Computed values

Crystal & Space group & Case & Functional & Remark & Result & lab value \\
\hline
Nb$_{2}$S$_{5}$(010) surface & Pmmn & slab thickness = 15.1 Å & DFT (PBE) & - & calculated E$_{g}$ 0.00 eV & - \\
InGa3Al2P6 & P-4m2 & neutral Al vacancy, 24-atom cell, from the pure elements & r2SCAN meta-GGA & doubtful: it includes the strain energy of another functional's geometry & formation energy E$_{f}$ 5.38 eV & - \\
β1-NiZn & P4/mmm & Fe on the Ni site, doped with 25% iron & DFT-LDA & - & density of electronic states g(E) within roughly 0.4 eV on either side of the Fermi level 0.761 states/eV per atom; degree of spin polarisation around E$_{F}$ -50.12 %; total spin moment per cell 1.898 μ_B; maximum site-projected spin moment 1.765 μ_B & - \\
ordered K$_{2}$AgAs$_{0.5}$P$_{0.5}$ & Amm2 & - & DFT (PBE) & - & mean separation ⟨d⟩ between phosphorus and its 2 closest neighbors 2.457 Å & - \\
GeBrI & P3m1 & two-dimensional structure, 1L & HSE06@PBE & - & calculated smallest direct gap 3.574 eV & - \\
wurtzite zinc(II) oxide(10$\bar{1}$0) surface & - & slab thickness = 5.6 Å & MACE-MPA-0 (machine-learned potential) & - & E$_{surf}$ 0.81 J/m^2 & - \\
Be4PdZn & F-43m & Al substituting for Zn, 1 in 4 & DFT (PBE) & - & substitution energy -0.55 eV & - \\
TiTaRe$_{2}$ & Fm$\bar{3}$m & Nb on the Ti site, 1 in every 8 substituted & PET-OMat-S (machine-learned potential) & - & substitution energy 0.25 eV & - \\
monoclinic GaAlO$_{3}$(100) surface & - & slab thickness = 11.9 Å & DFT-LDA & - & ionization potential (IP) 7.47 eV & - \\
Se5S4 & P1 & - & rev-vdW-DF2 & doubtful & hole eff. mass (directional harmonic avg.) 0.387 m0 & - \\
ordered Ga$_{0.375}$Al$_{0.625}$Sb & Cm & - & PBE+D3 & - & hole eff. mass (directional harmonic avg.) 0.106 m0 & - \\
ferruccite (sodium fluoborate) & - & (001) facet, slab thickness = 13.7 Å & PBE+D3 & - & E$_{vac}$ − E$_{CBM}$ 1.36 eV & - \\
rhombohedral elemental antimony(11$\bar{2}$0) surface & R$\bar{3}$m & slab thickness = 8.7 Å & revPBE+D3(BJ) & doubtful: it includes the strain energy of another functional's geometry & E$_{surf}$ 0.80 J/m^2 & - \\
zinc blende indium(III) phosphide & - & - & DFT (PBE) & - & unit cell dimension a 5.947 Å; volumetric mass density 4.604 g/cc; average nearest-neighbor distance ⟨d$_{NN}$⟩ 2.575 Å; shortest interatomic distance d$_{min}$ 2.575 Å & a = 5.87 Å (cubic, single crystal), density 4787 kg/m³ (cubic -43m) \\
W3S5Se & Cm & sheet, 1 layer & DFT-LDA & doubtful & E$_{vac}$ − E$_{CBM}$ 3.80 eV & - \\
zinc blende cadmium(II) telluride & - & - & PET-OMAD-S+D3(BJ) (machine-learned potential) & - & cell volume per atom 33.0 Å^3/atom & volume 34.01 Å³/atom (diffraction) \\
scheelite-type CaZnF$_{4}$(001) surface & - & slab thickness = 11.2 Å & DFT (PBE) & - & ionization potential (IP) 8.31 eV & - \\
β-cristobalite SiO2 & I-42d & (110) surface, 8.9 Å film & PBE+D4 & - & ionization potential (IP) 8.41 eV & SiO2 (amorphous): ionisation energy 9.4 eV \\
ordered W$_{0.5}$Mo$_{0.5}$S$_{0.5}$Te$_{1.5}$ & Pmc2$_{1}$ & - & rev-vdW-DF2 & - & hole eff. mass (directional harmonic avg.) 1.663 m0 & - \\
zinc blende boron monophosphide(110) surface & F$\bar{4}$3m & slab thickness = 14.4 Å & r2SCAN meta-GGA & - & ionization potential (IP) 5.69 eV & - \\
In$_{3}$NPAs & Imm2 & neutral N vacancy, calculated in a cell of 30 atoms & DFT (PBEsol) & doubtful & total spin moment per cell 0.021 μ_B; maximum site-projected spin moment 0.001 μ_B & - \\
ordered W$_{0.5}$Mo$_{0.5}$SO & Cmmm & - & DFT (PBEsol) & - & density of electronic states g(E) within roughly 0.4 eV on either side of the Fermi level 0.464 states/eV per atom & - \\
Y2In2Sc4AlGa3N12 & C2 & - & DFT (PBE) & doubtful & conduction-band effective mass 0.58 m0 & - \\
Ge$_{2}$C$_{3}$Si$_{3}$ & P3m1 & - & GFN1-xTB (tight binding) & doubtful: the cell and its end members may not have kept one structure & ΔH$_{mix}$ relative to Ge$_{5}$Si$_{3}$ (P3m1) and C$_{5}$Si$_{3}$ (P3m1) 132.0 meV per atom & - \\
TaNbCN & Pm & Zr on the Nb site (site 3 of 3), 1 in every 6 substituted & DFT (PBEsol) & - & substitution energy -1.30 eV & - \\
Ag$_{3}$W & Fm$\bar{3}$m & - & SevenNet-0 (machine-learned potential) & - & ΔH$_{f}$ 0.82 eV/atom & - \\
ordered MgS$_{0.8}$Se$_{0.2}$ & I$\bar{4}$m2 & P on the S site (site 2 of 2), doped with 12.5% phosphorus & DFT (PBEsol) & doubtful & total spin moment per cell 1 μ_B & - \\
In2PSb & P3m1 & S substituting for Sb, 25% S & DFT (PBEsol) & - & unit cell dimension a 4.341 Å; unit-cell edge length c 7.135 Å; mean dopant–neighbour distance over the 4 closest atoms 2.664 Å; volume change per atom -2.451 % & - \\
ordered In$_{0.8}$Al$_{0.2}$P$_{0.8}$As$_{0.2}$(11$\bar{2}$0) surface & R3m & slab thickness = 6.2 Å & MS2 & doubtful: it includes the strain energy of another functional's geometry & E$_{surf}$ 0.72 J/m^2 & - \\
TaAs & I41md & - & PW91 & - & calculated E$_{g}$ 0.00 eV & - \\
Pd$_{2}$Ga(001) surface & Pnma & slab thickness = 11.7 Å & DFT (PBEsol) & - & E$_{surf}$ 1.71 J/m^2 & - \\
Ta$_{2}$Nb$_{2}$C$_{3}$ & R3m & Mo on the Nb site (3-fold site), 1 in every 8 substituted & DFT (PBEsol) & - & density of electronic states g(E) within roughly 0.4 eV on either side of the Fermi level 0.397 states/eV per atom & - \\